Computed values

- Mg2Zn2S3Te in R3m: HSE06 cell volume per atom 23.6 Å^3/atom
- MnAu in P4/mmm, No. 123: rMS-RPBEl cell volume per atom 16.3 Å^3/atom
- CaCuIn2 in Cmcm, No. 63: vdW-DF-cx cell volume per atom 21.9 Å^3/atom [experiment: volume 22.09 Å³/atom (diffraction)]
- Zn2STe in P3m1, +3% uniaxial strain along [0001]: PBEsol cell volume per atom 23.8 Å^3/atom